- Cu7Ge (space group Fm-3m, No. 225), neutral Ge on the Cu site (next to 12 Cu), 32-atom host supercell: r2SCAN density of states within about 0.4 eV of the Fermi level 0.293 states/eV per atom
- SrCaScAgTe4 (space group P2/m, No. 10): r2SCAN formation energy -1.38 eV per atom
- Ni6Au2Cu2In5 (space group P3m1, No. 156): PBEsol density of states within about 0.4 eV of the Fermi level 0.589 states/eV per atom
- (100) Ti2Co2Al surface (space group P4/mbm, No. 127), film 10.1 angstroms in thickness: PBEsol work function 3.72 eV
- Y4ScCu5 (space group P4/mmm), (101) surface, 13.3 Å film: r2SCAN+SOC calculated band gap 0.00 eV
- Sc6Au5Ga (space group C2/m, No. 12), neutral Au vacancy (12-fold site), 36-atom host supercell: HSE06 density of states within about 0.4 eV of the Fermi level 0.495 states/eV per atom
- YScSe2 (space group P4/mmm), neutral Sc-on-Se antisite (next to 4 Sc and 2 Y), 32-atom cell, from the pure elements: LDA (remark: doubtful: it includes the strain energy of another functional's geometry) formation energy 4.98 eV
- SrAgO2 (space group C2/m): PBEsol volume 15.2 Å³ per atom
- In4Ga3AlSb8 (space group Pm, No. 6), neutral In on the Ga site (site 2 of 3), 32-atom host supercell: r2SCAN mean outward shift of the defect site's first shell of neighbours 0.117 Å, largest shift of a host atom 0.137 Å
- GaAl5P3As3 (space group Pm, No. 6): TM calculated widest gap near the Fermi level 1.373 eV, calculated gap between filled and empty levels 1.373 eV
- (110) Mo3Cr surface (space group P4/mmm, No. 123), film 8.7 angstroms in thickness: HISS work function 4.75 eV
- BaAu3Si (space group R3, No. 146), neutral Si vacancy, 35-site supercell, all Δμ = 0 relative to the elemental phases: PET-OMat-S (machine-learned potential) formation energy 1.35 eV
- tetragonal strontium titanate (space group I4/mcm, No. 140): HSE06 volume 11.8 Å³ per atom [observed: volume 11.84 Å³/atom (diffraction)]
- Co2Ni3Cu2 (space group I4mm), (100) surface, 3.7 Å film: EAM (force field) surface energy 2.05 J/m²
- TaNb3C2 (space group Pmn21), neutral Nb vacancy (site 1 of 3), 24-atom cell: r2SCAN density of states within about 0.4 eV of the Fermi level 0.472 states/eV per atom
- copper(I) tetracyanoborate (CuBC4N4) (space group P-43m, No. 215), In on the Cu site, sublattice concentration 1/4: r2SCAN substitution energy 4.66 eV
- CdZn7S8 (space group Pm), As substituting for S (site 6 of 8), 1 in 16: DD-PBE0 (remark: doubtful: the k-mesh, or the interpolation on it, may be too coarse) net spin moment of the cell 1 μB, largest spin moment on one atom 0.325 μB
- MnFe2Ge, (110) film, about 8 Å thick, with Ru for the outermost Fe: HSE06 (remark: doubtful) spin polarisation near the Fermi level 32.07 %
- (110) BaPdZnSb2 surface (space group P4/nmm, No. 129), film 4.8 angstroms in thickness: HSE06 work function 3.46 eV
- HfMnAu4 (space group P4/mmm, No. 123), Sc on the Hf site, sublattice concentration 1/4: PBEsol+DMFT largest lasting moment of a d shell in the paramagnet 3.912 μB, largest instantaneous moment of a d shell 3.998 μB
- (010) Rh5Cu surface (space group C2/m, No. 12), film 5.6 angstroms in thickness: r2SCAN density of states within about 0.2 eV of the Fermi level 1.702 states/eV per atom
- Li2MnBr4 (space group Amm2, No. 38): r2SCAN net spin moment of the cell 20 μB, largest spin moment on one atom 4.612 μB
- LaAl3Si (space group I4mm): HSE06 density of states within about 0.4 eV of the Fermi level 0.354 states/eV per atom
- CuBiSF2 (space group Cmcm), (110) surface, 7.3 Å film: HSE06 ionization potential 6.49 eV